crystal & space group & case & theory & result & measured \\
\hline
Nb2Ni7Ga5 & P-3m1 & - & r2SCAN & formation enthalpy -0.38 eV atom⁻¹ & - \\
LiMo3Te3I & P-1 & nonmagnetic calculation & r2SCAN+D4 & calculated minimum direct band gap 1.15 eV & - \\
PrMoC2 & Pnma & - & r2SCAN & formation enthalpy -0.19 eV atom⁻¹ & - \\
CuSe & P4/nmm & - & r2SCAN+rVV10 & volume 18.9 A^3/atom & CuSe (P63/mmc): volume 19.31 Å³/atom (diffraction) \\
Li4CaBi2 & R-3m & - & Boltzmann transport at a constant relaxation time (r2SCAN's bands fitted to HSE06's, with spin-orbit coupling) & Seebeck coefficient at 600 K and an electron concentration of 10²⁰ cm⁻³ in the constant relaxation time approximation -209 μV/K; hole m*_cond at p = 10²⁰ cm⁻³ and 600 K 0.35 m0; Seebeck coefficient at 600 K and a hole concentration of 10²⁰ cm⁻³ in the constant relaxation time approximation 120 μV/K; ratio of the maximum n-type power factor along the best axis to the worst-axis power factor at the same carrier concentration and 600 K 2.1; best-to-worst-axis S²σ ratio at 600 K, at the hole concentration that maximizes the best-axis S²σ 1.1; complexity factor (n-type, 10²⁰ carriers/cm³, 600 K) 5.3 & - \\
rhombohedral LaWN3 & - & - & HSE06 & calculated minimum direct band gap 2.27 eV & smallest direct gap 2.2 eV (powder) \\
CuScCl4 & P2/c & - & r2SCAN+D4 & density ρ 3.01 g/cm3 & - \\
SrNiSi & Pnma & - & r2SCAN+rVV10 & minimum plasma frequency over polarization directions 1.60 eV; α_sol (flat surface) 48 %; plasmonic FOM (−Re ε/Im ε) at 633 nm 0.11; R(633 nm) 46 %; daylight transmittance at a film thickness of 10 nm 43 %; difference in reflectivity between polarization directions at a wavelength of 633 nm 20 points & - \\
Cs2BaTe2 & P-3m1 & - & r2SCAN+rVV10 & density ρ 4.44 g/cm3; energy above the lowest-energy combination of other phases 111 meV atom⁻¹; cohesive energy E_c 3.25 eV atom⁻¹ & - \\
Ba3Ho4O9 & R-3c & - & r2SCAN, at 300 K with vibrations & V(300 K) from r2SCAN with phonon contributions 16.90 A^3/atom & Ba3Ho4O9 (R3): volume 16.86 Å³/atom (diffraction) \\
MgRh5Hg2B2 & P4/mbm & - & a learned potential, quasi-harmonic to first order, on a structure that the potential relaxed and DFT didn't & direction-averaged linear CTE at room temperature (MLIP) 11.9 ppm/K; average linear CTE (300–1000 K, MLIP) 12.6 ppm/K; mean Grüneisen constant at room temperature using a machine-learned force field 2.18; α_V K_T (300 K, ML potential) 6.02 MPa/K; linear thermal expansion coefficient along the a axis at room temperature from a machine-learning potential 12.6 ppm/K; linear thermal expansion coefficient along the b axis at room temperature from a machine-learned potential 12.6 ppm/K & - \\
SrHg(SCN)4 & I222 & - & r2SCAN & ε_∞ 3.34; frequency of the softest optical mode at the Brillouin-zone center 38 cm⁻¹; ω_max(Γ) with LO–TO splitting 2190 cm⁻¹ & - \\
RbBF4 & F-43m & - & HSE06 & calculated minimum direct band gap 9.50 eV & - \\
Na2HgO2 & I4/mmm & - & r2SCAN & electronic dielectric permittivity ε_el (r2SCAN meta-GGA) 3.45 & - \\
La2NiGa10 & I4/mmm & - & r2SCAN & shear modulus μ 44 GPa; modulus of elasticity 112 GPa & - \\
Cu3Ge4As7 & C2 & - & PBEsol, quasi-harmonic to first order & linear thermal expansivity α averaged from 300 K to 1000 K using the PBEsol functional 7.0 ppm/K; direction-averaged linear CTE at room temperature from PBEsol 6.3 ppm/K; PBEsol Grüneisen parameter γ at room temperature 0.76; PBEsol thermal pressure coefficient at room temperature 1.39 MPa/K & - \\
Ca4GeS5 & I4/mmm & - & a calculation of effective masses (r2SCAN on HSE06's structure, without spin-orbit coupling) & mean hole effective mass m_h* 0.20 m0; electron density-of-states effective mass 0.94 m0; minimum directional electron effective mass 0.16 m0; energy of the next band above the CBM at the same k-point, relative to the CBM 0.47 eV; m*_DOS,h 0.87 m0; hole effective mass in the lightest direction 0.13 m0 & - \\
MoSeS & P63mc & - & HSE06+D3 & calculated band gap 1.10 eV & MoSeS (P3m1): band gap 1.96 eV (film, 1 layer, 13 K, scanning tunnelling spectroscopy) \\
Tl2I3Br & C2/m & - & G0W0 with spin-orbit coupling & calculated band gap 2.30 eV & - \\
Cu2BeSiS4 & I-4 & - & r2SCAN & volume 16.6 A^3/atom & - \\
SrMn2N2 & P-3m1 & - & r2SCAN & density ρ 5.41 g/cm3; energy above the lowest-energy combination of other phases 55 meV atom⁻¹; cohesive energy E_c 4.22 eV atom⁻¹ & - \\
Ti3ZnAl & Cmmm & - & r2SCAN & maximum local magnetic moment 0.59 μB; spontaneous magnetization 0.00 T; absolute spin polarisation at the Fermi level 0.0 % & - \\
NaLiPd & Pnma & - & r2SCAN & magnetization M 0.00 μB per atom & - \\
ZnBeBr4 & I222 & - & r2SCAN+rVV10 & electron density-of-states effective mass 0.44 m0; minimum directional electron effective mass 0.39 m0; heaviest principal electron mass 0.53 m0; energy of the next band above the CBM at the same k-point, relative to the CBM 1.27 eV; m*_DOS,h 5.78 m0; hole effective mass in the lightest direction 1.37 m0 & - \\